First-principles data

Compound; Symmetry; System; Method; Remark; Result; experiment
Ti2PtPdSi4; Pm; uniaxially strained by -1% along [010]; r²SCAN; -; "lattice constant a 4.733 Å; unit cell dimension b 3.730 Å; unit cell dimension c 6.673 Å; density 7.184 g/cm³; average nearest-neighbor distance 2.438 Å; shortest Ti–neighbor distance in the first coordination shell 2.437 Å"; -
Ge3SiO8; P2/m; -; GGA-PBEsol; -; "lattice constant a 4.364 Å; unit cell dimension b 2.836 Å; unit cell dimension c 8.750 Å; density 5.734 g/cm³; average nearest-neighbor distance 1.840 Å; β angle of the conventional unit cell 90.36 degrees"; -
CsRbCl8; Pc; +0.75% (100) biaxial strain; GGA-PBE; -; "lattice constant a 9.339 Å; unit cell dimension b 7.630 Å; density 2.430 g/cm³; average nearest-neighbor distance 2.487 Å; shortest Cs–neighbor distance in the first coordination shell 3.496 Å; (100) out-of-plane strain -0.948 %"; -
Pb2ZrSnO6; Fm-3m; -; GGA-PBEsol; -; "lattice constant a 8.195 Å; density 8.692 g/cm³; average nearest-neighbor distance 2.212 Å; shortest Sn–neighbor distance in the first coordination shell 2.038 Å; first-shell Sn bond distance (max.) 2.038 Å"; -
Zr2Mo3C3Sn2; P3m1; at a pressure of 3 GPa; GGA-PBE; -; "lattice constant a 3.332 Å; unit cell dimension c 18.43 Å; density 6.969 g/cm³; average nearest-neighbor distance 2.280 Å; shortest Zr–neighbor distance in the first coordination shell 2.807 Å; first-shell Zr bond distance (max.) 3.332 Å"; -
ScCo6As4; P-6m2; -; GGA-PBE; -; "lattice constant a 6.791 Å; unit cell dimension c 3.590 Å"; -
MoAg; Cmmm; -2% biaxial strain in the (100) plane; GGA-PBE; doubtful; "lattice constant a 3.589 Å; unit cell dimension b 3.958 Å; unit cell dimension c 4.605 Å; first-shell Ag bond distance (max.) 3.036 Å; (100) out-of-plane strain 3.568 %"; -
HZO; C2/m; +1% (010) biaxial strain; GGA-PBE; -; "lattice constant a 12.08 Å; unit cell dimension b 3.573 Å; unit cell dimension c 6.308 Å; density 8.270 g/cm³; average nearest-neighbor distance 2.206 Å; shortest Hf–neighbor distance in the first coordination shell 2.204 Å"; -
PbHgSe2; R-3m; at a pressure of 6 GPa; GGA-PBE; -; "lattice constant a 4.153 Å; unit cell dimension c 19.81 Å; density 9.524 g/cm³; average nearest-neighbor distance 2.879 Å; shortest Hg–neighbor distance in the first coordination shell 2.845 Å; first-shell Hg bond distance (max.) 2.845 Å"; -
La5Fe4AuAl15; I4mm; -; GGA-PBE; -; "lattice constant a 4.259 Å; unit cell dimension c 55.33 Å"; -
antimony telluroiodide; P2_1/c; -; PBE+D3(BJ); doubtful; lattice constant a 7.334 Å; -
kesterite copper zinc tin sulfide; -; -; GGA-PBEsol; -; "lattice constant a 5.382 Å; unit cell dimension c 10.77 Å; density 4.678 g/cm³; average nearest-neighbor distance 2.306 Å; shortest S–neighbor distance in the first coordination shell 2.280 Å; first-shell S bond distance (max.) 2.442 Å"; a = 5.427, c = 10.854 Å (kesterite), density = 4.49 g/cm³ (tetragonal)
SnGe2N4; Imma; +1.5% biaxial strain in the (001) plane; GGA-PBE; -; "lattice constant a 6.163 Å; unit cell dimension b 6.208 Å; unit cell dimension c 8.488 Å; density 6.545 g/cm³; average nearest-neighbor distance 1.991 Å; shortest Sn–neighbor distance in the first coordination shell 2.150 Å"; -
Mg2ZrTiO6; P4/mmm; 5 GPa, Cmmm starting geometry; GGA-PBE; -; "lattice constant a 5.545 Å; unit cell dimension c 3.961 Å; density 3.868 g/cm³; average nearest-neighbor distance 2.097 Å; minimum Ti–neighbor distance d_min 1.897 Å"; -
CdZnSSe; P3m1; -; GGA-PBE; -; "lattice constant a 4.089 Å; unit cell dimension c 6.833 Å; density 4.848 g/cm³; average nearest-neighbor distance 2.485 Å"; -
Hf2ZrTiN4; Cm; -1.5% biaxial strain in the (010) plane; GGA-PBEsol; -; "lattice constant a 10.25 Å; unit cell dimension b 3.179 Å; unit cell dimension c 5.380 Å; density 10.62 g/cm³; average nearest-neighbor distance 2.169 Å; shortest Hf–neighbor distance in the first coordination shell 2.168 Å"; -
TiTaSi4; P2_1/m; -0.5% (001) biaxial strain; DFT-LDA; -; "lattice constant a 6.957 Å; unit cell dimension b 3.539 Å; unit cell dimension c 7.045 Å; density 6.746 g/cm³; average nearest-neighbor distance 2.482 Å; shortest Ta–neighbor distance in the first coordination shell 2.596 Å"; -
Pt2S2SeTe; Cm; uniaxially strained by -2% along [010]; PBE+D3(BJ); -; "lattice constant a 11.70 Å; unit cell dimension b 3.673 Å; unit cell dimension c 11.89 Å; density 9.317 g/cm³; average nearest-neighbor distance 2.470 Å; shortest S–neighbor distance in the first coordination shell 2.393 Å"; -
Mo6MnSe8; R-3; -; GGA-PBEsol; -; "lattice constant a 9.482 Å; unit cell dimension c 11.14 Å; density 7.250 g/cm³; average nearest-neighbor distance 2.510 Å"; -
IrPtSi2; Pmn2_1; uniaxially strained by +1% along [100]; r²SCAN; -; "lattice constant a 3.581 Å; unit cell dimension b 5.438 Å; unit cell dimension c 6.024 Å; density 12.56 g/cm³; average nearest-neighbor distance 2.400 Å; shortest Pt–neighbor distance in the first coordination shell 2.399 Å"; -
MoCoNiSi6; I4mm; -1.5% (001) biaxial strain; GGA-PBE; -; "lattice constant a 3.587 Å; unit cell dimension c 19.30 Å; density 5.111 g/cm³; average nearest-neighbor distance 2.340 Å; shortest Mo–neighbor distance in the first coordination shell 2.583 Å; first-shell Mo bond distance (max.) 2.625 Å"; -
TiBiFe2O6; R3; uniaxially strained by -2.25% along [0001]; GGA-PBEsol; not the ground state; "lattice constant a 5.328 Å; unit cell dimension c 13.87 Å; density 6.787 g/cm³; average nearest-neighbor distance 1.981 Å; shortest Fe–neighbor distance in the first coordination shell 1.948 Å; first-shell Fe bond distance (max.) 2.159 Å"; -
SrAuSi3; I4mm; -; GGA-PBEsol; -; "lattice constant a 4.380 Å; unit cell dimension c 9.898 Å; density 6.451 g/cm³; average nearest-neighbor distance 2.648 Å; shortest Si–neighbor distance in the first coordination shell 2.488 Å; first-shell Si bond distance (max.) 2.517 Å"; a = 4.409, c = 9.947 Å
NiCoB2; P21/m; -0.5% uniaxial strain along [100]; GGA-PBEsol; -; "lattice constant a 3.861 Å; unit cell dimension b 2.969 Å; unit cell dimension c 5.366 Å; density 7.519 g/cm³; average nearest-neighbor distance 1.935 Å; shortest Co–neighbor distance in the first coordination shell 2.080 Å"; -
InGaTe2; I4/mcm; +0.8% uniaxial strain along [001]; GGA-PBEsol; -; "lattice constant a 8.243 Å; unit cell dimension c 6.732 Å; density 6.386 g/cm³; average nearest-neighbor distance 2.837 Å; shortest In–neighbor distance in the first coordination shell 3.366 Å; first-shell In bond distance (max.) 3.472 Å"; -
InTaN2O; C2/m; at a pressure of 12 GPa; GGA-PBEsol; -; "lattice constant a 7.604 Å; unit cell dimension b 7.716 Å; unit cell dimension c 5.310 Å; density 9.822 g/cm³; average nearest-neighbor distance 2.029 Å"; -
rock-salt niobium mononitride; -; -; DFT-LDA; -; "lattice constant a 4.358 Å; density 8.583 g/cm³; average nearest-neighbor distance 2.179 Å"; a = 4.394 Å (NaCl type, 298 K), density = 8.4 g/cm³ (fcc, 298 K)
FeCoB; Ima2; +0.75% (001) biaxial strain; GGA-PBEsol; -; "lattice constant a 4.180 Å; unit cell dimension b 5.013 Å; unit cell dimension c 4.937 Å; density 8.063 g/cm³; average nearest-neighbor distance 2.109 Å; shortest Fe–neighbor distance in the first coordination shell 2.129 Å"; -
K2NaAsCl6; Fm-3m; -; r²SCAN; -; "lattice constant a 10.29 Å; density 2.368 g/cm³; average nearest-neighbor distance 2.730 Å; shortest As–neighbor distance in the first coordination shell 2.479 Å; first-shell As bond distance (max.) 2.479 Å"; -
Hf6C5; C2/m; +0.8% biaxial strain in the (001) plane; GGA-PBEsol; -; "lattice constant a 5.704 Å; unit cell dimension b 9.860 Å; unit cell dimension c 5.647 Å; density 12.56 g/cm³; average nearest-neighbor distance 2.242 Å; shortest Hf–neighbor distance in the first coordination shell 2.221 Å"; -
InGaAl4N6; Cm; -1% biaxial strain in the (010) plane; GGA-PBE; -; "lattice constant a 11.71 Å; unit cell dimension b 3.227 Å; unit cell dimension c 7.537 Å; density 4.537 g/cm³; average nearest-neighbor distance 1.915 Å; shortest In–neighbor distance in the first coordination shell 2.090 Å"; -
BiCr2FeO6; R3; -; PBE+U; -; "lattice constant a 5.340 Å; unit cell dimension c 14.15 Å"; -